ordered Mg₀.₅Zn₀.₅GeO₃ in R3, rhombohedral | rigid-ion Morse (force field) | bulk elastic modulus 189 GPa
molybdic anhydride in P4/nmm, tetragonal | r²SCAN (remark: doubtful: the gap is so narrow that the bands may be crossed or inverted) | calculated energy gap 0.1 eV; vs measured: MoO3 (α): band gap 3.0 eV (approximate, reported values vary from 2.7 to 3.2 eV)
orthorhombic tridymite (silicon(IV) oxide) in C222₁, orthorhombic | LDA | mean atomic volume 14 Å³ per atom; vs measured: volume 15.08 Å³/atom (diffraction)
ordered Sn₀.₅Si₀.₅P, two-dimensional crystal | PBE+D3(BJ) (remark: doubtful) | electron affinity χ 4.3 eV